Computed values

Formula  Space group  System  Method  Calculated bandgap energy [eV]  experiment
orthorhombic Mg₃Ti₂O₇  #36  ε_biax = +2.4% in the (001) plane  hybrid DFT (HSE06)  4.4  -
MoCrS4  P-6m2  +1.2% biaxial strain in the (0001) plane  HSEsol  0.4  -
Bi₂S₃  -  sheet, in the Bi₂Se₃ lattice  PBEsol+D3(BJ)  0.8  -
wurtzite BAs  #186  ε_biax = +2% in the (0001) plane  TASK  1.5  unstrained BAs (zincblende, F-43m): band gap 1.82 eV
cubic BaSrHfZrO₆  #216  in the BaSrHfTiO₆ lattice  DFT (r2SCAN)  4.2  -
hexagonal Na₆NBi  #187  -  PBE0  0.5  -
rock-salt SnTe  Fm-3m  -  optB88-vdW  0.2  band gap 0.18 eV (NaCl type, at L)
Pt4In5Ga3  P-43m  -  DFT-LDA  0.0  -
trigonal ordered Ga₀.₇₅Al₀.₂₅As  #156  -  GW (G0W0@PBE)  1.3  Ga0.75Al0.25As (alloy, F-43m): band gap 1.81 eV (film, 300 K, direct, reflectivity)
Bi₃SbTe₆  -  sheet  DFT-LDA  0.8  -
monoclinic HfZrSn₂S₈  #6  ε_biax = +2% in the (001) plane  HSE06+D3(BJ)-ATM  1.7  -
CaHfPd4P4  C2/m  -  revTPSS  0.0  -
orthorhombic ordered Si₀.₅Sn₀.₅  #51  ε_biax = -1.5% in the (001) plane  DFT (r2SCAN)  0.0  -
cubic ordered GaAs₀.₂₅P₀.₇₅  #215  -  revPBE+D3  1.4  GaAs0.25P0.75 (alloy, F-43m): band gap 2.12 eV (300 K, indirect, single-crystal epitaxial film, optical measurement)
rhombohedral AgHF₂  #166  under 8 GPa pressure  PBE+SOC  1.4  -
trigonal ordered WSe₁.₇₅Te₀.₂₅  #156  +3% equibiaxial strain in (0001), other strain components zero  GFN1-xTB (tight binding)  0.9  -
BaTiO3  Amm2  -2.4% biaxial strain in the (001) plane, other dimensions held  DFT (r2SCAN)  2.4  BaTiO3 (P4mm): band gap 3.3 eV (n-type)
epsilon-InSe  P-6m2  -  GW (G0W0@PBE)  0.8  band gap 1.31 eV (4 K, near-band-edge photoluminescence peak)
tetragonal InGa₃Al₂N₆  #115  ε_biax = -1.5% in the (001) plane  HSE06@PBE  2.5  -
K2LiBiCl6  P4/mmm  -  GW (G0W0@PBE)  2.7  -
rhombohedral Zr₃Si₃N₈  #146  +1% axial strain in the [0001] direction  LAK  3.0  -
orthorhombic BaSrZr₂O₆  #38  +3% equibiaxial strain in (100), other strain components zero  HSE06@PBE  5.2  -
hexagonal NdAuPb  #186  -  WC  0.0  -
Ta4CoNi3Si4  Pm  -  MS2  0.0  -